DFT results

We ran r²SCAN+rVV10 on TlLaO2 (R-3m) and found that its volume per atom is 19.0 Å^3/atom.
We ran HSE06 on Ba$_2$LaIrO$_6$ (barium lanthanum iridium oxide) (C2/m) and found that its volume per atom is 15.6 Å^3/atom.
We ran HSE06 under pressure (with r²SCAN's cells and pressures) on Na3YO3 (Pm-3m) and found that its HSE06 volume deformation potential of the minimum direct band gap is -1.43 eV.
When Au3SeCl (R3m) is calculated with r²SCAN+rVV10, the volume per atom is 24.8 Å^3/atom.
When Ba$_2$CuTcO$_5$ (barium copper technetium oxide) (Pmmm) (element: Tc) is calculated with PBEsol+U+V (U and V by linear response), the maximum local magnetic moment (PBEsol+U+V) is 1.58 μB.
When ScNi (Pnma) is calculated with PBE, the volume per atom is 16.6 Å^3/atom. Experimentally, ScNi (Pm-3m) has a volume of 15.94 Å³/atom (diffraction).
When Mn2NiCuAs2 (P-62m) is calculated with r²SCAN, the D$_{calc}$ is 7.36 g/cc, the cohesive energy (E$_{coh}$) is 3.77 eV/atom and the DOS(E$_F$) is 0.32 per eV per atom.
When Cs$_2$NaCeF$_6$ (cesium sodium cerium fluoride) (Fm-3m) is calculated with r²SCAN+U, the E$_{form}$ is -3.56 eV/atom.
When the Ni-Ga-Bi compound Ni$_2$Ga$_3$Bi (P-3m1) (non-spin-polarized) is calculated with r²SCAN, the E$_{form}$ is -0.29 eV/atom.
We ran r²SCAN on Mn$_4$CsAsSe$_3$ (Amm2) and found that its E$_{form}$ is -0.94 eV/atom.
When Na3Co(BO3)2 (P-1) is calculated with PBEsol, the D$_{calc}$ is 3.43 g/cc.
We ran r²SCAN+rVV10, harmonic on LuAgTe$_2$ (lutetium silver telluride) (P-3m1) and found that its lowest optical phonon frequency ω$_{opt}$(Γ) in r2SCAN (< 0 if imaginary) is 50 1/cm, its r2SCAN maximum zone-center phonon frequency without the nonanalytic correction is 143 1/cm, its r2SCAN frequency of the softest cell-doubling mode (imaginary shown as negative) is 29 1/cm, its most negative vibrational frequency with the r2SCAN meta-GGA (0 if all frequencies are real) is 0 1/cm, its maximum phonon energy ħω_max (r²SCAN) is 164 1/cm and its average phonon frequency ⟨ω⟩ calculated with r2SCAN is 89 1/cm.
When UZrN$_2$ (uranium zirconium nitride) (R-3m) is calculated with PBE, the magnetic moment per atom is 0.00 μ_B/atom.
We ran r²SCAN+U on CrNbVO$_6$ (chromium niobium vanadium oxide) (Pc) and found that its magnetic moment per atom is 0.44 μ_B/atom.
When Ba$_2$SnP$_4$ (barium tin phosphide) (I-42d) is calculated with r²SCAN, the D$_{calc}$ is 4.19 g/cc, the energy relative to competing phases is 61 meV per atom and the cohesive energy (E$_{coh}$) is 3.79 eV/atom.
We ran r²SCAN on Ba$_4$Se$_3$Cl$_2$ (R-3m) and found that its magnetic moment per atom is 0.00 μ_B/atom.
When the Th-Co-Cu compound ThCo$_3$Cu$_2$ (P6/mmm) (transition: Curie) is calculated with r²SCAN linear response, the Weiss temperature from linear-response exchange parameters is 1072 K.
When Cu$_3$Mn$_4$IrO$_{12}$ (copper manganese iridium oxide) (R-3) is calculated with r²SCAN, the maximum atomic magnetic moment μ$_{max}$ is 4.51 μB, the saturation magnetization is 0.00 T, the unsigned degree of spin polarisation at E$_F$ is 3 % and the ferromagnetic stabilization energy relative to the lowest competing magnetic order is -6 meV per magnetic atom.
We ran PBE on the Ta-Cr compound TaCr$_2$ (P6$_3$/mmc) and found that its G-modulus is 87 GPa and its elastic modulus (E) is 233 GPa.
We ran r²SCAN on RbFeBr$_3$ (rubidium iron bromide) (Ibam) and found that its E$_{form}$ is -1.23 eV/atom.
We ran r²SCAN+rVV10 on Mn$_2$CsAsPo (P4/mmm) and found that its volume per atom is 29.8 Å^3/atom.
When the Th-Sn compound ThSn$_2$ (Cmcm) is calculated with r²SCAN, the K$_0$ is 76 GPa.
When the Ti-Cu-Al compound TiCuAl (Imma) is calculated with r²SCAN, the magnetic moment per atom is 0.44 μ_B/atom.
When Nb$_2$Hf$_2$C$_2$Te$_3$ (P-6m2) is calculated with PBE, the magnetic moment per atom is 0.00 μ_B/atom.
When KAu$_3$Te$_2$ (potassium gold telluride) (P-3m1) is calculated with HSEsol, the magnetic moment per atom is 0.00 μ_B/atom.
When tetragonal lithium manganese(III) oxide is calculated with PBEsol+U+V (U and V by linear response), the maximum local magnetic moment (PBEsol+U+V) is 3.34 μB.
We ran r²SCAN on Gd$_3$TlC (gadolinium thallium carbide) (Pm-3m) and found that its volume per atom is 24.6 Å^3/atom.
When aluminium phosphate (Cc) is calculated with r²SCAN, the r2SCAN-calculated ε$_{inf}$ is 2.25. When AlPO4 (P3221) is measured, the electronic permittivity is 2.32 (in the basal plane, optical value quoted from Weber's handbook).
We ran vdW-DF-cx on LiPb$_2$TaO$_5$ (lithium lead tantalum oxide) (P4mm) and found that its magnetic moment per atom is 0.00 μ_B/atom.
When Tl$_2$SeCl$_2$F$_4$ (I4/mmm) is calculated with r²SCAN+rVV10, the volume per atom is 23.8 Å^3/atom.
When calcium nitride (I4/mmm) is calculated with r²SCAN, the E$_{form}$ is -0.66 eV/atom. In experiments on Ca3N2 (Ia-3), the formation enthalpy is -108.2 kcal/mol (298 K).
When Fe3NiRhIr3 (R3m) is calculated with r²SCAN, the D$_{calc}$ is 14.36 g/cc, the cohesive energy (E$_{coh}$) is 5.82 eV/atom and the DOS(E$_F$) is 0.327 per eV per atom.